compound; space group; lab value; method; atomic volume [Å^3/atom]
MoO3; P4/nmm; MoO3 (Pnma): volume = 12.68 Å³/atom (diffraction); r2SCAN+D4; 14.1
La3Pt2Si; Cmcm; -; DFT-r2SCAN; 25.9